We ran r2SCAN meta-GGA on ZrRuPdSi2 [No. 119] and found that its D_calc is 7.613 g/cm^3, its ⟨d_NN⟩ is 2.481 Å, its cell parameter a is 3.935 Å, its c is 9.998 Å and its average of the 4 shortest interatomic distances from the Pd site is 2.382 Å. When NbWMo2Si8 [No. 47] is calculated with DFT (PBEsol), the V/N is 14 Å^3/atom. We ran DFT (PBEsol) on Na4Au2PBi [No. 38] (remark: without LO-TO splitting) and found that its highest Γ-point phonon frequency is 315 cm^-1. We ran PBEsol+DMFT on YCo2P2 [No. 139] (biaxial ε_∥ = -1.6%, (100) plane) and found that its largest long-lived d-shell local moment in the paramagnetic state is 0.345 Bohr magnetons, its maximum equal-time d-shell moment is 1.375 Bohr magnetons and its quasiparticle mass enhancement is 1.645. When CdHfN2 [No. 141] is calculated with WC, the K_0 is 190 GPa. When InAsS4 [No. 82] is calculated with TM, the V/N is 25 Å^3/atom. When ZrSnS2Se2 [Imm2] is calculated with PET-OMAD-S (machine-learned potential), the G_VRH is 21.59 GPa, the Young's modulus E in the Hill approximation is 54.22 GPa, the Voigt-Reuss-Hill Poisson ratio ν_VRH is 0.256, the longitudinal sound speed in the polycrystalline material is 3.663 km/s, the aggregate shear-wave velocity V_S is 2.099 km/s and the Debye temperature from elastic constants is 239.3 K. When Rb2MnI4 [No. 139] is calculated with DFT-LDA, the max. atomic spin moment m_s is 4.646 Bohr magnetons. We ran DFT (PBEsol) on VBiTe [No. 31] (remark: not the ground state) and found that its longitudinal sound speed in the polycrystalline material is 3.723 km/s, its aggregate shear-wave velocity V_S is 2.039 km/s and its Debye temperature from elastic constants is 233.3 K. We ran r2SCAN+D3(BJ)-ATM on LuNbO4 [No. 125] and found that its V/N is 12 Å^3/atom. When Ca4La2AlInO2 [No. 139] is calculated with vdW-DF-C09, the ΔE_f is -1.5 eV atom⁻¹. We ran DFT (PBEsol) on Al3NPAs [No. 156] (under 4 GPa pressure) and found that its V/N is 17 Å^3/atom. We ran HISS on GeH2 [P43212] and found that its calculated bandgap is 1.9 eV. We ran vdW-DF3-opt1 on Cd2SrBr6 [No. 189] and found that its V/N is 27 Å^3/atom. We ran vdW-DF-cx on ordered Ti0.5Zr0.5B [No. 38] (in the unit cell of TiTaB2) and found that its average DOS within approximately ±0.2 eV of the Fermi level is 0.682 states/eV per atom and its Fermi velocity averaged over the Fermi surface is 3.285 10⁵ m/s. As measured, unstrained NaNbO3 (Pbcm) has a band gap of 3.4 eV (approximate typical value). We ran HSE06 hybrid DFT on ilmenite-type NaNbO3 [R-3] (+2% biaxial strain in the (0001) plane) and found that its calculated bandgap is 5.5 eV. As measured, unstrained HfSiO4 (I41/amd) has a thermal conductivity of 11 W/(m K) (polycrystal, 295 K) and a thermal conductivity of 13.3 W/(m K) (polycrystal, 97.6% dense, 303 K, laser flash and hot disk). We ran DFT (PBEsol) on HfSiO4 [No. 141] (biaxial ε_∥ = +1.5%, (001) plane) and found that its minimum optical phonon frequency ω_min at the Γ point (imaginary modes negative) is 150.5 cm^-1, its mean κ_lat (T = 300 K) is 17.01 W/m·K, its in-plane (⊥ c) lattice thermal conductivity at 300 K is 15.60 W/m·K, its c-axis component of the lattice thermal conductivity tensor at 300 K is 19.83 W/m·K and its average κ_L at 300 K (isotopically pure) is 17.11 W/m·K. When ZrAg2Ga [No. 139] is calculated with PET-OMAD-S (machine-learned potential), the minimum optical phonon frequency ω_min at the Γ point (imaginary modes negative) is 113.4 cm^-1. We ran vdW-DF3-opt2 on LaH2I [No. 164] and found that its V/N is 20 Å^3/atom. We ran rigid-ion Morse (force field) on SrAl2O4 [C2] (-0.75% biaxial strain in the (010) plane) and found that its E_strain is 0.528 meV atom⁻¹ and its mean in-plane stress σ_∥ (positive = tensile) is -0.837 GPa. When MoPt2Se4Te2 [No. 12] is calculated with rVV10, the net magnetic moment μ is 0.3 μB per atom. When La2Hf2O5Se2 [I4/mmm] is calculated with r2SCAN+D3(BJ), the minimum optical phonon frequency ω_min at the Γ point (imaginary modes negative) is 45.06 cm^-1, the ⟨ε_∞⟩ is 5.234, the long-wavelength index of refraction (isotropic average) is 2.288 and the birefringence (n_e − n_o) is -0.117. We ran MACE-MPA-0 (machine-learned potential) on BeAg2SnTe2Se2 [No. 5] and found that its ΔE_f is -0.3 eV atom⁻¹. We ran HISS on MgCdSc8Zr2 [No. 139] (biaxial ε_∥ = -0.8%, (110) plane) and found that its calculated bandgap is 0.0 eV.